DFT results

Crystal & Space group & Case & Functional & Remark & Result & lab value \\
\hline
HfPtS4 & P2/m, no. 10 & -3.6% (100) biaxial strain & HSE06@PBE & - & computed band-gap energy 1.04 eV & - \\
La6ZnSnC2 & P4/mmm & - & GGA-PBE & doubtful: it includes the strain energy of another functional's geometry & formation energy -0.30 eV atom⁻¹ & - \\
ordered Cd0.5Hg0.5 & P-6m2, no. 187 & - & DFT-LDA & - & mean density of states in a window of roughly ±0.2 eV centred on E_F 0.280 states/eV per atom; Fermi velocity averaged over the Fermi surface 12.37 10⁵ m/s & - \\
Sr2HfNbO6 & P4/mmm & - & WC & doubtful: it includes the strain energy of another functional's geometry & formation energy -3.14 eV atom⁻¹ & - \\
BaZrPb2Se7 & Imma, no. 74 & at p = 1.5 GPa & SevenNet-l3i5 (machine-learned potential) & - & mean atomic volume 30.7 A^3/atom & - \\
ordered Sr0.5Ca0.5HfO3 & P4/mmm, no. 123 & - & GGA-PBEsol & - & mean atomic volume 13.6 A^3/atom & - \\
Pb2Cd2SnS5 & R3m, no. 160 & - & PET-OMAD-S (machine-learned potential) & - & elastic tensor component C44 36.14 GPa; Poisson's ratio (Hill) 0.321; polycrystalline longitudinal elastic wave velocity v_l 3.792 km s⁻¹; S-wave velocity of the polycrystalline material 1.948 km s⁻¹; elastic-constant Debye temperature T_D 229.3 K & - \\
LT-TiPtGe & - & - & PBE0 & - & computed E_g (direct) 3.220 eV & - \\
AuPTe2O8 & P2, no. 3 & - & GGA-PBEsol & - & average distance from the P site to its 4 nearest neighbors 1.563 Å & - \\
α′-CoFe & - & - & GGA-PBEsol & - & a-axis lattice constant 2.801 Å; mass density 8.677 g/cm3; average nearest-neighbor distance ⟨d_NN⟩ 2.425 Å & a = 2.85 Å (B2, 298 K), density 8.23 g/cm³ (wairauite, calculated from X-ray cell) \\
hafnium germanate & P-4m2, no. 115 & - & SCAN & - & mean atomic volume 10.4 A^3/atom & HfGeO4 (I41/a): volume 10.34 Å³/atom (diffraction) \\
ordered Sn0.25Ge0.5Si0.25O2 & Imm2, no. 44 & at p = 4 GPa & r2SCAN meta-GGA & - & a-axis lattice constant 6.200 Å; lattice parameter b 6.314 Å; unit cell dimension c 5.818 Å; mass density 6.125 g/cm3; average nearest-neighbor distance ⟨d_NN⟩ 1.835 Å; minimum distance from Si to its nearest neighbors 1.777 Å & - \\
ordered W0.5Mo0.5Te2 & P-6m2, no. 187 & - & GGA-PBE & - & CBM effective mass 0.46 m0 & - \\
scandium niobate & P-4m2, no. 115 & - & r2SCAN meta-GGA & - & lowest optical phonon frequency at Γ (imaginary shown as negative) -150.6 cm⁻¹ & - \\
Ti3AlC & Pm-3m & - & r2SCAN meta-GGA & without LO-TO splitting & top zone-centre optical mode 693 cm⁻¹ & - \\
arsenic monoselenide & P-3m1, no. 164 & - & PBE+D3(BJ) & - & formation energy -0.10 eV atom⁻¹ & As4Se4 (monoclinic, P21/c): formation enthalpy -154 kJ/mol, or -0.2 eV/atom (298.15 K) \\
TlGaPAs & Pmm2, no. 25 & - & DFT-LDA & - & formation energy -0.07 eV atom⁻¹ & - \\
ordered NiPtGe0.5Si1.5 & Pm, no. 6 & at p = 10 GPa & r2SCAN meta-GGA & - & mean density of states in a window of roughly ±0.4 eV centred on E_F 0.248 states/eV per atom & - \\
ordered Mg0.5Hg0.5S & P4/mmm, no. 123 & - & GGA-PBE & - & mean density of states in a window of roughly ±0.2 eV centred on E_F 0.220 states/eV per atom; Fermi velocity averaged over the Fermi surface 5.277 10⁵ m/s; G_H 27.37 GPa; Hill Young's modulus E_H 72.81 GPa; elastic tensor component C11 115.9 GPa; elastic tensor component C12 42.46 GPa & - \\
SnSi5 & P3m1 & +2.4% biaxial strain in the (0001) plane & HSE06 hybrid DFT & - & computed E_g (direct) 0.853 eV & - \\
CsCl-type ruthenium monosilicide & - & under +1.2% shear between [001] and [110] & r2SCAN meta-GGA & - & lowest optical phonon frequency at Γ (imaginary shown as negative) 218.3 cm⁻¹ & - \\
InSe & I4/mcm & - & r2SCAN meta-GGA & without LO-TO splitting & top zone-centre optical mode 234 cm⁻¹ & InSe (γ (3R), R3m): highest zone-centre phonon 225 cm⁻¹ (single crystal, A1 nonpolar mode, Raman scattering) \\
ordered W0.25Mo0.75Te2 & Imm2, no. 44 & - & rVV10 & - & directional harmonic mean hole mass ⟨1/m_h*⟩⁻¹ 1.440 m0; G_H 26.98 GPa; Hill Young's modulus E_H 66.10 GPa; Poisson's ratio (Hill) 0.225 & - \\
In3AlNSb3 & Pmm2, no. 25 & - & GGA-PBE & - & mean density of states in a window of roughly ±0.2 eV centred on E_F 0.211 states/eV per atom & - \\